In experiments on HgTe (F-43m), the longitudinal speed of sound is 2.76 km/s (298 K) and the Debye temperature is 142 K (sphalerite, 0 K). According to r2SCAN, mercury telluride in F$\bar{4}$3m (remark: doubtful: the k-mesh, or the interpolation on it, may be too coarse) has a longitudinal sound velocity v$_l$ (polycrystalline) of 2.635 km/s, a shear sound speed (polycrystalline) of 1.136 km/s and a Debye temperature from elastic constants of 116.3 K. According to PBE, Cu at the Li position in LiAg$_2$ in P$\bar{3}$m1 (on 1 of 9 sublattice sites) has an electronic DOS in a window of about ±0.4 eV centered on the Fermi energy of 0.280 states/eV per atom. According to PBE+D3(BJ), Ga$_4$TeSe$_3$ in P3m1 has a heat of formation of -0.47 eV per atom. At the PBEsol level, the (110) facet of TiVSi$_4$ in F222 (8.1 Å thin film) shows an electronic DOS in a window of about ±0.2 eV centered on the Fermi energy of 0.673 states/eV per atom. According to LDA, YAg$_2$ in I4/mmm has a theoretical band-gap energy of 0.00 eV. At the PET-OMat-S (machine-learned potential) level, the (100) facet of rutile tin dioxide (7.2 Å thin film) shows a specific surface energy of 1.10 J m-2. According to r2SCAN, the (001) facet of Ru$_2$Al$_3$ in I4/mmm (7.1 Å thin film) has a specific surface energy of 1.46 J m-2. At the r2SCAN+SOC level, Sn$_2$SiGe$_3$ in P3m1 shows an electronic DOS in a window of about ±0.4 eV centered on the Fermi energy of 0.054 states/eV per atom. At the PBEsol level, Mo at the Ti position in TiAl$_2$ in Cmmm (on 1 of 12 sublattice sites) shows an electronic DOS in a window of about ±0.4 eV centered on the Fermi energy of 0.500 states/eV per atom. Experimentally, HfSiO4 (I41/amd) has a volume of 10.73 Å³/atom (diffraction). According to MACE-MPA-0+D3(BJ) (machine-learned potential), HfSiO4 in I41md has an atomic volume of 10.1 Å^3/atom. In the lab, Ca4Sb2O (I4/mmm) shows a = 4.677 Å. According to r2SCAN, anti-Ruddlesden-Popper Ca$_4$Sb$_2$O in I4/mmm has a unit-cell parameter a of 4.697 angstrom and a c-axis length of 16.31 angstrom. At the PET-OMAD-S+D3(BJ) (machine-learned potential) level, the (11$\bar{2}$0) facet of lithium gallium selenide in R3m (8.1 Å thin film) shows a specific surface energy of 0.50 J m-2. At the EAM (force field) level, the (110) surface of PdAu in P4/nmm (8.1 Å film) shows a specific surface energy of 1.30 J m-2. At the SCAN level, MnCo$_4$Ni$_3$ in P$\bar{4}$m2 shows an electronic DOS in a window of about ±0.4 eV centered on the Fermi energy of 0.701 states/eV per atom, a spin polarization near E$_F$ of -54.50 % and a maximum local spin moment of 3.494 μB. At the PET-OMat-S (machine-learned potential) level, Sn4S5Te3 in R3m shows a heat of formation of -0.26 eV per atom. At the PBE+D3 level, the (100) facet of argutite (germanium dioxide) (6.6 Å thin film) (remark: doubtful: it includes the strain energy of another functional's geometry) shows a specific surface energy of 1.08 J m-2. Experiment gives NbN (P-6m2) a volume of 10.44 Å³/atom (diffraction). At the PBE level, WC-type NbN in P-6m2 shows an atomic volume of 10.9 Å^3/atom. At the PBEsol level, Pb at the Sb position in anti-Th3P4-type La$_4$Sb$_3$ (8.33% Pb doping) shows an electronic DOS in a window of about ±0.4 eV centered on the Fermi energy of 0.899 states/eV per atom. Measurements on bulk InP (phase not stated) find a band gap of 1.35 eV (direct, approximate). At the PBE level, the (10$\bar{1}$0) facet of indium phosphide in P6$_3$/mmc (6.7 Å thin film) shows a theoretical band-gap energy of 0.00 eV. At the PBEsol level, a neutral missing As atom in Sr$_2$AsF in P4/mmm (-3% biaxial strain in the (001) plane of the ordered structure, 32-atom supercell, referenced to the pure elements) shows an energy of formation of 3.78 eV. At the PBEsol level, a 2D sheet of Hf$_3$S$_2$Se$_2$Te$_2$ (remark: doubtful) shows an electronic DOS in a window of about ±0.4 eV centered on the Fermi energy of 0.158 states/eV per atom. At the PBE level, the (11$\bar{2}$0) facet of TaGe$_2$Sb in R3m (7.3 Å thin film) (remark: doubtful: it includes the strain energy of another functional's geometry) shows a specific surface energy of 0.53 J m-2. According to optB88-vdW, MgLaAuAl in F$\bar{4}$3m (remark: doubtful: it includes the strain energy of another functional's geometry) has a heat of formation of -0.54 eV per atom. According to PBE, the (010) facet of Ni$_3$In$_2$Sb$_2$ in Cm (8.1 Å thin film) has a specific surface energy of 0.88 J m-2.